{"formula": "Heusler MgNi2In", "xc": "WC", "electronic density of states near the Fermi level (within about 0.2 eV) [states/eV per atom]": 0.601, "⟨vF⟩ [10⁵ m/s]": 5.681}
{"formula": "CoAu2CuSn2", "sg": "Immm", "case": "uniaxially strained by +1.5% along [100]", "xc": "DFT (PBEsol)", "remark": "not the ground state", "volume [A^3/atom]": 17.3}
{"formula": "Ba2CdS3", "sg": "Immm", "xc": "v2-sregTM", "remark": "doubtful", "directional harmonic mean hole mass ⟨1/mh*⟩⁻¹ [mₑ]": 0.823}
{"formula": "KNO2", "sg": "Imm2", "xc": "DFT-LDA", "theoretical minimum direct energy gap [eV]": 2.468}
{"formula": "CdI2-type silicon(IV) sulfide", "case": "uniaxially strained by -1% along [11-20]", "expt.": "unstrained SiS2 (I-42d): volume = 21.34 Å³/atom (diffraction)", "xc": "PBEsol+D3(BJ)", "volume [A^3/atom]": 16.8}
{"formula": "hcp aluminium", "case": "shear strain of +1.2% between the [1-100] and [0001] directions", "xc": "EAM (force field)", "E_strain [meV atom⁻¹]": 0.187, "shearing stress (τ) [GPa]": 0.297}
{"formula": "InGaAlN3", "sg": "P3m1", "xc": "r2SCAN meta-GGA", "minimum optical phonon frequency ω_min at the Γ point (imaginary modes negative) [cm⁻¹]": 96.44, "directionally averaged lattice thermal conductivity κL at room temperature [W/m-K]": 68.01, "phonon thermal conductivity perpendicular to the c-axis at room temperature [W/m-K]": 81.02, "lattice contribution to the c-axis thermal conductivity at room temperature [W/m-K]": 41.98, "directionally averaged lattice thermal conductivity at room temperature without isotope scattering [W/m-K]": 69.87}
{"formula": "ordered LaRuSi0.5Ge0.5", "sg": "Imma", "xc": "PET-OMAD-S (machine-learned potential)", "GH [GPa]": 34.01, "VRH Young's modulus [GPa]": 89.71, "largest normal-mode wavenumber at the simulation cell's Brillouin-zone center [cm⁻¹]": 340.0, "mixing energy relative to LaRuGe and LaRuSi in the P4/nmm structure [meV atom⁻¹]": -0.541, "Poisson's ratio νH in the Hill approximation": 0.319, "longitudinal sound velocity vl (polycrystalline) [km/s]": 4.109}